DFT results

[r²SCAN] Sc3BiN2 in P63/mmc, on the lattice of Sc3InN2: theoretical band gap = 0.00 eV
[evGW@r²SCAN] SnGeSSe in Pm: theoretical band gap = 0.68 eV
[WC] BiAuBa in P6₃/mmc: theoretical band gap = 0.00 eV
[PBEsol] ZnSn₂PbS₄ in P2/m: theoretical band gap = 0.00 eV
[HSE06] MnRu2Ga in R-3m, -0.75% biaxial strain in the (10-10) plane: theoretical band gap = 0.00 eV
[HSE06+D3] BiSb₅Se₆Te₃ in P3m1: theoretical band gap = 0.90 eV
[optB88-vdW] LaCaNaBr₆ in P3, same cell size and shape as NaSrLaBr₆: theoretical band gap = 3.00 eV
[HSEsol] Ti₂ScSrBa₂O₉ in P-3m1: theoretical band gap = 0.00 eV
[AM05] MnRhCoGe in F-43m, +1% uniaxial strain along [111]: theoretical band gap = 0.00 eV
[LDA] Ir₂YGeP in I4mm: theoretical band gap = 0.00 eV
[GW (G0W0 from HSE06)] PbCdRb₂Te₄ in I-42m: theoretical band gap = 1.04 eV
[HISS] tetragonal InTe in I4/mcm, +2.4% [001] uniaxial strain, lateral dimensions fixed: theoretical band gap = 0.53 eV; vs experimental value: unstrained InTe (I4/mcm): band gap 0.22 eV (polycrystal, optical absorption)
[HSE06+D3(BJ)] Nb₂WS₆ in P-6m2: theoretical band gap = 0.00 eV
[EV93] corundum-type In2O3 in R-3c: theoretical band gap = 1.67 eV; vs experimental value: band gap 3.0 eV (corundum type, approximate)
[HSEsol] AgCa₂LiCl₆ in R3, at p = 1 GPa: theoretical band gap = 5.15 eV
[optB86b-vdW] W₃Si₂ in P4/mbm, +1% equibiaxial strain in (001): theoretical band gap = 0.00 eV
[M06-SX] SnFe₂Ba₃O₉ in P-3m1: theoretical band gap = 0.00 eV
[mTASK] ordered Hg₀.₂₅Zn₀.₇₅S₀.₇₅Te₀.₂₅ in R3m: theoretical band gap = 0.30 eV
[HSE06] Bi₅InBa₂ in I4mm: theoretical band gap = 0.00 eV
[OFR2] AuNi₂Te₆ in P-31m: theoretical band gap = 0.00 eV
[r²SCAN] InPu₂Ge in P4/mmm (remark: not the ground state): theoretical band gap = 0.00 eV
[HSE06] ordered K₂LiAl₀.₅Ga₀.₅P₂ in I222, at p = 8 GPa: theoretical band gap = 2.71 eV
[LDA] C₅H₁₀N₂O₆ in P2₁, at p = 4 GPa: theoretical band gap = 4.61 eV
[r²SCAN] MgAu₄Ca₅ in P4/mmm, ε_[001] = -1.2%, uniaxial: theoretical band gap = 0.00 eV